With GGA-PBEsol, we obtain for tetragonal Ba2 Nb1 O6 V1 in P4/mmm (uniaxial strain ∥ [001]: +1.5%, transverse dimensions constant) a nearest-neighbor distance averaged over all atoms of 2.161 angstrom, a shortest V–X distance (X in the first shell) of 2.009 angstrom and a maximum distance from V to its first-shell neighbors of 2.069 angstrom.

Calculations on YTaO4 in P-4m2 (at 4.5 GPa) with GGA-PBEsol yield a calculated band gap Eg of 2.32 eV. Experimentally, YTaO4 (phase not stated) at ambient pressure has an optical gap of 5.0 eV (luminescence excitation spectrum).

With GGA-PBEsol, we obtain for tetragonal ordered W0.5Mo0.5O3 in P42_12 a conduction-band effective mass of 0.19 m_e.

With r²SCAN, we obtain for monoclinic ordered Ga0.75Al0.25N in Pm a mean bond length between the Ga site and its 4 nearest neighbours of 1.946 angstrom.

With SevenNet-0 (machine-learned potential), we obtain for ZnB4Sn in Pmmm (remark: doubtful: it relaxed to a cell whose proportions differ from the given one's by over 8%) a mean atomic volume of 11.2 Å³/atom.

With GGA-PBEsol, we obtain for cubic Cu1 Fe1 O6 Sr2 in Fm-3m (uniaxial strain ∥ [111]: +2.4%, transverse dimensions constant) (remark: doubtful) a uniaxial stress (+ tensile, − compressive) of 5.822 GPa.

Calculations on CuAu-type In0.5Ga0.5As with PBE0 yield a calculated smallest valence-to-conduction band gap at the same k-point of 1.311 eV. In experiments on In0.5Ga0.5As (alloy, F-43m), the band gap is 0.72 eV (polycrystal, 300 K, direct, n = 5e16 to 2.5e18 cm-3, photoconductivity).

With GGA-PBEsol, we obtain for C1b MnNiSb a mean atomic volume of 16.4 Å³/atom. Experiment gives it a volume of 17.29 Å³/atom (diffraction).

With r²SCAN, we obtain for monoclinic C3 Nb4 Ta2 in C2/m (C2/m ordering, 50% unlike pairs) a formation energy from the elements of -0.66 eV atom⁻¹.

With MACE-MPA-0 (machine-learned potential), we obtain for rhombohedral ordered CoGe0.25Si0.75 in R3 (+0.5% strain applied along the [0001] axis) (remark: without LO-TO splitting) a highest phonon wavenumber at q = 0 (without LO–TO splitting) of 402 1/cm.

Calculations on cubic Mn2 O7 Y2 in Fd-3m (FM state) with GGA-PBEsol yield a highest spin moment of any atom of 2.775 μB.

Calculations on tetragonal Ca1 Li2 Si1 in P4/mmm (P4/mmm ordering, 67% unlike pairs) with GGA-PBE yield a mean atomic volume of 21.3 Å³/atom.